Simulation summary

Formula	Space group	System	Method	Average volume per atom [Å³ per atom]	measured
Au7Cu2In2	Immm	+3% biaxial strain in the (001) plane	PET-OMAD-S (machine-learned potential)	17.7	-
trigonal hafnium titanium telluride HfTi<sub>2</sub>Te<sub>6</sub>	P-31m	-2.4% biaxial strain in the (0001) plane	rev-vdW-DF2	26.8	-
tetragonal thallium manganese tin telluride Tl<sub>2</sub>MnSnTe<sub>4</sub>	I-42m	-2% biaxial strain in the (001) plane	DFT-r2SCAN	32.3	unstrained Tl2MnSnTe4 (I-42m): volume = 31.72 Å³/atom (175 K, diffraction)
ZrMnGe	I4/mmm	+1.5% uniaxial strain along [001]	SevenNet-l3i5 (machine-learned potential)	16.6	-
Pt4Ag3Sn	I4/mmm	+1.2% biaxial strain in the (110) plane	DFT-PBEsol	16.3	-
triclinic SnTa<sub>2</sub>Si<sub>3</sub>C<sub>6</sub>	P1	-	HSEsol	12.5	-
monoclinic CrCsP<sub>2</sub>S<sub>7</sub>	C2	-	DFT-r2SCAN	26.1	volume = 24.93 Å³/atom (290 K, diffraction)
orthorhombic zinc tin telluride Zn<sub>4</sub>SnTe<sub>5</sub>	Imm2	-	PET-OMat-S (machine-learned potential)	32.4	-